DFT results

| Compound | Symmetry | System | Method | Remark | Result | experimental value |
|---|---|---|---|---|---|---|
| CuIrMg₄ | I422 | - | PBEsol | - | lowest optical-branch frequency at the BZ center (negative for an imaginary mode) 95.68 cm^-1; phonon-limited basal-plane resistivity at room temperature 17.68 μΩ cm; phonon-limited resistivity along the c axis at room temperature 15.79 μΩ cm; total EPC strength λ 0.118; 300 K electron mean free path 21.96 nm | - |
| In₃AlNP₃ | Cm | - | GFN1-xTB (tight binding) | - | lowest optical-branch frequency at the BZ center (negative for an imaginary mode) 44.50 cm^-1 | - |
| Ga₆PAs₂Sb₃ | P3m1 | - | PET-MAD-S 1.6 (machine-learned potential) | - | lowest optical-branch frequency at the BZ center (negative for an imaginary mode) 33.68 cm^-1; direction-averaged lattice contribution to the thermal conductivity at room temperature 17.62 W/(m·K); κL perpendicular to c at room temperature 19.70 W/(m·K); phonon thermal conductivity along the c-axis at room temperature 13.45 W/(m·K); isotopically pure lattice thermal conductivity κ_pure at room temperature, averaged over x, y and z 17.97 W/(m·K) | - |
| Zr₂N | P3̄m1 | - | PBEsol | - | lowest optical-branch frequency at the BZ center (negative for an imaginary mode) 145.9 cm^-1 | - |
| w-boron nitride | - | +1% biaxial strain in the (11-20) plane | PBEsol | - | lowest optical-branch frequency at the BZ center (negative for an imaginary mode) 465.8 cm^-1; direction-averaged lattice contribution to the thermal conductivity at room temperature 636.3 W/(m·K); κL perpendicular to c at room temperature 655.5 W/(m·K); phonon thermal conductivity along the c-axis at room temperature 597.9 W/(m·K); isotopically pure lattice thermal conductivity κ_pure at room temperature, averaged over x, y and z 1203 W/(m·K) | unstrained BN (P63/mmc): thermal conductivity = 3.3 W/(m K) (along c, 295 K, thermoreflectance); unstrained BN (cubic, F-43m): thermal conductivity = 740 W/(m K) (296 K); unstrained BN (hexagonal): thermal conductivity = 3.9 W/(cm K) (polycrystal, in the basal plane, 298 K, compression-annealed pyrolytic, 2.18 g/cm3, 2 deg mosaic spread, steady-state heat flow) |
| FePd (iron palladium) | I4₁/amd | +1% biaxial strain in the (001) plane | PET-OMat-S (machine-learned potential) | - | lowest optical-branch frequency at the BZ center (negative for an imaginary mode) 153.8 cm^-1 | - |
| GaCdAsTe | R3m | - | HSE06 | - | lowest optical-branch frequency at the BZ center (negative for an imaginary mode) 40.62 cm^-1 | - |
| TaSi2 | Cmcm | - | PBEsol | - | lowest optical-branch frequency at the BZ center (negative for an imaginary mode) 71.98 cm^-1 | - |
| Al₂Ga₂P₃Sb | C2 | - | GFN1-xTB (tight binding) | - | lowest optical-branch frequency at the BZ center (negative for an imaginary mode) 71.48 cm^-1 | - |
| In4AlAs5 | R3m | - | PBEsol | - | lowest optical-branch frequency at the BZ center (negative for an imaginary mode) 31.58 cm^-1; direction-averaged lattice contribution to the thermal conductivity at room temperature 15.48 W/(m·K); κL perpendicular to c at room temperature 17.67 W/(m·K); isotopically pure lattice thermal conductivity κ_pure at room temperature, averaged over x, y and z 15.50 W/(m·K) | - |
| RuSrTeO₆ | P312 | at 5 GPa | HSE06 | - | lowest optical-branch frequency at the BZ center (negative for an imaginary mode) 139.7 cm^-1 | - |
| RbTaF₆ (rubidium hexafluorotantalate(V)) | Fm3̄m | +2% uniaxial strain along [111] | r2SCAN | doubtful: two programs disagree under PBEsol | lowest optical-branch frequency at the BZ center (negative for an imaginary mode) 14.75 cm^-1 | - |
| Si₂CGe | Fmm2 | -1.6% uniaxial strain along [001] | HSE06 | - | lowest optical-branch frequency at the BZ center (negative for an imaginary mode) 160.2 cm^-1 | - |
| tetragonal GaMn₃ | - | +2% uniaxial strain along [001] | PBEsol | - | lowest optical-branch frequency at the BZ center (negative for an imaginary mode) 162.1 cm^-1 | - |
| HfBa₆O₈ | Fm3̄m | - | PBEsol | - | lowest optical-branch frequency at the BZ center (negative for an imaginary mode) 20.97 cm^-1; direction-averaged optical dielectric constant 3.986; mean long-wavelength refractive index 1.996; signed birefringence (nε − nω) 0.000 | - |
| YAgMgCa | F4̄3m | +3.6% uniaxial strain along [110], other dimensions held | PBEsol | - | lowest optical-branch frequency at the BZ center (negative for an imaginary mode) 53.02 cm^-1 | - |
| InAg₂Ca | Fm3̄m | at 3 GPa | r2SCAN | - | lowest optical-branch frequency at the BZ center (negative for an imaginary mode) 76.96 cm^-1 | - |
| Ga₄InP₃Sb₂ | R3m | +3% biaxial strain in the (0001) plane | PET-OMAD-S+D3(BJ) (machine-learned potential) | - | lowest optical-branch frequency at the BZ center (negative for an imaginary mode) 32.60 cm^-1 | - |
| WTa₃As₄ | C2 | - | r2SCAN | - | lowest optical-branch frequency at the BZ center (negative for an imaginary mode) 106.8 cm^-1 | - |
| Au₂MgSiSSe₃ | Cm | - | r2SCAN | - | lowest optical-branch frequency at the BZ center (negative for an imaginary mode) -34.86 cm^-1 | - |
| pyrargyrite (silver orthothioantimonite) | - | - | r2SCAN | - | lowest optical-branch frequency at the BZ center (negative for an imaginary mode) 15.21 cm^-1 | - |
| LaZrPd2Ge2 | P-3m1 | on the lattice of LaZrNi2Ge2 | SevenNet-0 (machine-learned potential) | - | lowest optical-branch frequency at the BZ center (negative for an imaginary mode) 37.07 cm^-1 | - |
| TaLaSrBaO₆ | Cm | - | r2SCAN | - | lowest optical-branch frequency at the BZ center (negative for an imaginary mode) 23.55 cm^-1 | - |
| TaLuN₂O | Ima2 | - | r2SCAN | - | lowest optical-branch frequency at the BZ center (negative for an imaginary mode) 70.74 cm^-1; direction-averaged optical dielectric constant 8.704; mean long-wavelength refractive index 2.950 | - |